Computed values

hexagonal tungsten tetraboride (#194) / DFT (LDA) / compression modulus 320 GPa [expt.: WB4 (hexagonal hP10, P63/mmc): bulk modulus = 262.5 GPa (single crystal, 295 K, single-crystal X-ray diffraction under pressure to 54 GPa)]
PbFCl-type barium chlorofluoride / PBE+D3 / shear modulus (isotropic average) 19.7 GPa / effective isotropic Young modulus Y 51.5 GPa / ν_iso 0.308 / elastic modulus C11 72.5 GPa / elastic modulus C12 25.6 GPa / elastic modulus C13 35.2 GPa [expt.: C11 = 71.9 GPa (sound velocities), C12 = 28.2 GPa (sound velocities), C13 = 31.9 GPa (sound velocities)]
orthorhombic EuGa2Se4 (#70) / BLYP / formation energy per atom -1.05 eV atom⁻¹
cristobalite-like boron orthophosphate / rVV10 / formation energy per atom -2.34 eV atom⁻¹